{"compound": "tetragonal SrRu2Si2", "space_group": "I4/mmm, tetragonal", "method": "TPSS", "atomic volume [Å^3/atom]": 18}
{"compound": "rhombohedral Mg2Sc2Cu3", "space_group": "R-3m, rhombohedral", "method": "PBEsol", "atomic volume [Å^3/atom]": 17}
{"compound": "trigonal Mg2STe", "space_group": "P3m1, trigonal", "method": "HSE06", "atomic volume [Å^3/atom]": 28}
{"compound": "monoclinic Li4SnSiS6", "space_group": "Cm, monoclinic", "method": "PBEsol", "atomic volume [Å^3/atom]": 21}
{"compound": "trigonal CaBeAsH", "space_group": "P3m1, trigonal", "method": "MACE-MPA-0 (machine-learned potential)", "atomic volume [Å^3/atom]": 15}
{"compound": "V2S3Te", "space_group": "P3m1", "method": "LDA", "remark": "doubtful", "atomic volume [Å^3/atom]": 18}
{"compound": "Mo6RhAl", "space_group": "Pm-3", "method": "HSE06", "atomic volume [Å^3/atom]": 15}
{"compound": "tetragonal Ni2CuSn", "space_group": "I4/mmm, tetragonal", "system": "-1% biaxial strain in the (001) plane", "method": "PBEsol", "atomic volume [Å^3/atom]": 13, "experiment": "unstrained Ni2CuSn (Fm-3m): volume = 13.05 Å³/atom (diffraction)"}
{"compound": "Ba3PbTa2O9", "space_group": "P-3m1", "method": "HSE06", "atomic volume [Å^3/atom]": 16}
{"compound": "monoclinic La4TeSe3At4", "space_group": "Cm, monoclinic", "method": "rev-vdW-DF2", "atomic volume [Å^3/atom]": 41}
{"compound": "triclinic MgZn2In2Se6", "space_group": "P1, triclinic", "method": "r²SCAN", "atomic volume [Å^3/atom]": 27}
{"compound": "cubic Na2SrCdCl6", "space_group": "Fm-3m, cubic", "method": "r²SCAN", "atomic volume [Å^3/atom]": 31}
{"compound": "orthorhombic Mg2Cd3S2Te3", "space_group": "Imm2, orthorhombic", "method": "r²SCAN", "atomic volume [Å^3/atom]": 30}
{"compound": "monoclinic Ba5Te3SSe", "space_group": "Cm, monoclinic", "method": "HSE06", "atomic volume [Å^3/atom]": 40}
{"compound": "rhombohedral In3Al2As5", "space_group": "R3m, rhombohedral", "method": "r²SCAN", "atomic volume [Å^3/atom]": 26}
{"compound": "tetragonal Ti5WAu2", "space_group": "P-4m2, tetragonal", "method": "HSE06", "atomic volume [Å^3/atom]": 16}